Computed values

r2SCAN run on BiVO4 (P21/m, no. 11) finished: mean surface energy of the equilibrium shape = 0.41 J/m², share of the equilibrium shape on its main form of face = 36 %, flatness of the equilibrium shape = 1.08, elongation of the equilibrium shape = 1.25, sphericity of the equilibrium shape = 0.85, formation energy of a 5 nm particle = -2.044 eV per atom
r²SCAN+rVV10 run on Ga5As3S3 (Pmm2, no. 25) finished: volume = 22 Å³ per atom
r2SCAN run on Pd2AuAl (I4/mmm) finished: density = 11.92 g/cm³, energy above competing phases = 73 meV/atom, cohesive energy = 4.36 eV/atom, states at Fermi level = 0.24 per eV per atom
r²SCAN+rVV10 run on γ-AgI finished: bulk modulus = 32 GPa [expt.: bulk modulus = 24.3 GPa (zincblende)]
r2SCAN run on RbCaF3 (Pm-3m, no. 221) finished: density = 3.44 g/cm³, energy above competing phases = -8 meV/atom, cohesive energy = 4.81 eV/atom [expt.: density = 3.429 g/cm³ (cubic perovskite, 298 K, X-ray density)]
r2SCAN run on K2TeO4 (Pbcn, no. 60) finished: formation energy = -1.6 eV per atom
r²SCAN+rVV10 run on GaSe (P-6m2) finished: calculated band gap = 1.4 eV [expt.: band gap = 2.0 eV (300 K)]
r2SCAN run on Mg3Ni20B6 (Fm-3m, no. 225) finished: density = 7.60 g/cm³, energy above competing phases = -10 meV/atom, cohesive energy = 4.96 eV/atom, states at Fermi level = 0.46 per eV per atom
HSE06 run on Dy2Se2S (Immm) (remark: 4f levels left out) finished: calculated band gap = 1.8 eV
r2SCAN run on LiReO4 (I41/acd) finished: net magnetic moment = 0.0 μB per atom
revTPSS run on breithauptite (NiSb) (P63/mmc) finished: density = 8.78 g/cm³, states at Fermi level = 0.53 per eV per atom [expt.: density = 8.639 g/cm³ (breithauptite, X-ray density)]
r²SCAN+rVV10 run on KNbSe2 (Cm), (130) surface (remark: may be polar) finished: surface energy = 0.6 J/m²
r2SCAN run on Lu2CrO6 (I-42m, no. 121) finished: net magnetic moment = 0.0 μB per atom
PET-MAD, on structures that it relaxed and DFT didn't run on Co3Ni2BeGe3 (P63/mcm), (10-10) surface (remark: on (10−10), next to Co) finished: barrier to splitting gaseous H2 by a learned potential, which relaxed the structures = 0.20 eV
r2SCAN run on TiTa3Si2 (Cmmm, no. 65), (001) surface finished: surface energy = 2.7 J/m²
r2SCAN run on Ni3Cd2Sn (P6/mmm) finished: net magnetic moment = 0.0 μB per atom